orthorhombic CuGe₂La (Cmcm) by r2SCAN → bulk modulus 88 GPa
monoclinic C₅ErNb₄ (C2/m) by r2SCAN → bulk modulus 268 GPa
Zn2GeO4 (P4122) by r2SCAN → bulk modulus 187 GPa; vs measured: Zn2GeO4 (R-3): bulk modulus 117.8 GPa (powder, 295 K, synchrotron X-ray diffraction in a diamond anvil cell)
monoclinic BCl₃H₄Li₄ (Cc) by r2SCAN → bulk modulus 22 GPa
Dy3Sc2S6 (C2/m) by PBEsol → bulk modulus 85 GPa
kyawthuite (BiO₄Sb) by r2SCAN → bulk modulus 99 GPa
PrNi2Si2 (I4/mmm) by r2SCAN → bulk modulus 133 GPa
orthorhombic FLuS (Pnma) by r2SCAN → bulk modulus 95 GPa
LiYCu2As2 (P-3m1) by r2SCAN → bulk modulus 84 GPa
Zn6SnO8 (Fm-3m) by r2SCAN → bulk modulus 159 GPa
Ho2O3 (P-3m1) by r2SCAN → bulk modulus 161 GPa; vs measured: Ho2O3 (Mn2O3 type, Ia-3): bulk modulus 133.7 GPa (polycrystal, 298 K, isothermal, resonance)
GdFeCo2B2 (Cmmm) by r2SCAN → bulk modulus 180 GPa